Computed values

* monoclinic GaAlO3 (C2/m, #12), ε_biax = +1.5% in the (001) plane, all other strains zero: PBE0@PBE calculated VBM–CBM gap 5.61 eV [expt.: GaAlO3 (alloy, R-3c): band gap = 6.45 eV (film, XPS energy-loss onset)]